DFT results

compound  symmetry  system  observed  functional  remark  result
strontium niobium zirconium oxide (Sr2NbZrO6)  P4/mmm  pressure: 5 GPa  -  DFT-PBEsol  -  unit-cell edge length a 4.030 Å; unit cell dimension c 8.076 Å; density 5.766 g/cm3; average distance from each atom to its closest neighbor 2.171 Å; minimum first-shell coordination distance d_min of O 1.980 Å; longest O–neighbour distance in the first coordination sphere 2.058 Å
Ag-Co compound AgCo  R-3m  -  -  DFT-PBEsol  -  atomic volume 14 Å3/atom
Na4O5Te  P-1  pressure: 8 GPa  -  DFT-PBE  doubtful  hole effective mass mh* harmonically averaged over directions 6.189 m_0
ordered Ag3Zn0.5Mg0.5  P4/mmm  -  -  PET-OMAD-S (machine-learned potential)  -  atomic volume 16 Å3/atom
CuZn2GaS4  I-42m  -  volume = 19.03 Å³/atom (299 K, diffraction)  DFT-r2SCAN  -  atomic volume 19 Å3/atom
Ge3Ni2Pt2Si  Pm  -  -  DFT-r2SCAN  -  computed Eg 0.0 eV
hafnium platinum selenide (HfPt3Se8)  -  nanosheet, biaxial in-plane strain ε = +2.4%  -  DFT-PBE  -  computed Eg 0.9 eV
ordered Mg0.5Zn0.5O  Cm  Cm ordering, 50% unlike pairs  -  DFT-PBE  -  E_form -2.1 eV atom⁻¹
rhombohedral Cr2Se3  -  -  Cr2Se3 (phase not stated): formation enthalpy = -268 kJ/mol (derived from transport rate data, chemical transport rates)  DFT-PBE  -  E_form -0.5 eV atom⁻¹
strontium tin niobium oxide (SrSnNb2O6)  P4/mmm  -  -  MACE-MPA-0 (machine-learned potential)  -  E_form -2.5 eV atom⁻¹
Ti6CN5  C2/m  -  -  GFN1-xTB (tight binding)  -  atomic volume 9 Å3/atom
TiWO5  Amm2  +1.2% biaxial strain in the (001) plane  -  DFT-PBE  -  E(ε) − E(0) 5.525 meV per atom; ⟨σ∥⟩ (tension positive) 5.729 GPa
C2CuFeO6  R-3  -  -  r2SCAN+rVV10  -  E_form -1.4 eV atom⁻¹
potassium niobium oxide (KNbO3)  Pm-3m  -  -  DFT-PBEsol  doubtful  lowest zone-center optical phonon frequency (negative if imaginary) -189.7 cm⁻¹
barium iron tin oxide (BaFe2SnO6)  R3  -  -  MACE-MPA-0 (machine-learned potential)  -  atomic volume 13 Å3/atom
TiMnB  Fmmm  -  -  DFT-PBEsol  -  E_form -0.5 eV atom⁻¹
C3PbSi3Sn  P3m1  -  -  SevenNet-l3i5 (machine-learned potential)  doubtful: it relaxed to a cell whose proportions differ from the given one's by over 8%  atomic volume 16 Å3/atom
hcp Co  P63/mmc  -4.5% biaxial strain in the (0001) plane  -  DFT-PBE  -  strain component in the direction normal to (0001) 2.824 %
delafossite CuO2Sc  R-3m  +2.25% shear deformation between [11-20] and [1-100]  -  PBE+U  doubtful  hole effective mass mh* harmonically averaged over directions 1.051 m_0
FeSi-type RuSi  P213  -1.5% biaxial strain in the (001) plane  -  DFT-PBEsol  -  E(ε) − E(0) 5.961 meV per atom; ⟨σ∥⟩ (tension positive) -5.002 GPa
cubic HfO3Sr  -  -  HfO3Sr (orthorhombic perovskite, Pnma): longitudinal speed of sound = 6118 m/s (ceramic, 298 K, 91% dense, ultrasonic pulse-echo), transverse speed of sound = 3531 m/s (ceramic, 298 K, 91% dense, ultrasonic pulse-echo), Debye temperature = 490 K (ceramic, from elastic constants, 91% dense, ultrasonic pulse-echo)  DFT-PBE  -  Hill-averaged Poisson ratio 0.248; speed of sound (longitudinal, polycrystalline) 6.360 km s⁻¹; aggregate shear-wave velocity VS 3.680 km s⁻¹; θD from elastic constants 500.4 K
Ga4NP3  P-4m2  +6.75% shear deformation between [100] and [001]  -  DFT-r2SCAN  -  electron band mass 0.13 m_0
Cr-V-Pt-Cd compound CrVPt2Cd2  Cm  -  -  DFT-PBE  -  magnetization M 0.0 μB/atom
indium gallium aluminum phosphide (InGaAlP3)  Cm  -4.5% strain along the [010] axis, no transverse cell relaxation  -  DFT-r2SCAN  -  electron band mass 0.33 m_0